DFT results

orthorhombic Li7O2N in Immm by DFT-PBE → magnetic moment per atom 0.00 μB per atom
orthorhombic AsI3 in P212121 by r²SCAN+D4 → magnetic moment per atom 0.00 μB per atom
tetragonal MgCuAs in P4/nmm by DFT-HSE06 → magnetic moment per atom 0.00 μB per atom
tetragonal SrFe2S4 in I422 by DFT-r2SCAN → magnetic moment per atom 0.00 μB per atom
orthorhombic Cs2ZrSe3 in Cmcm by r²SCAN+rVV10 → magnetic moment per atom 0.00 μB per atom
LuHfTaO6 in Pca21 by DFT-r2SCAN → magnetic moment per atom 0.00 μB per atom
monoclinic Zn2MnI6 in P2/c by r²SCAN+U+rVV10 → magnetic moment per atom 0.00 μB per atom
monoclinic LiCoPO4 in Pc by r²SCAN+U → magnetic moment per atom 0.00 μB per atom; vs measured: LiCoPO4 (olivine, orthorhombic, Pnma): saturation moment per atom 0.5143 μB (along b, pulsed-field magnetization)
PtTeCl in Pnma by HSEsol → magnetic moment per atom 0.00 μB per atom
cubic ordered Cd0.5Zn0.5Cl2 in Fd-3m by r²SCAN+rVV10 → magnetic moment per atom 0.00 μB per atom
cubic Nb4O3 in Pm-3m by DFT-PBE → magnetic moment per atom 0.00 μB per atom
rhombohedral Ti7Fe9Si2 in R-3m by DFT-r2SCAN → magnetic moment per atom 0.64 μB per atom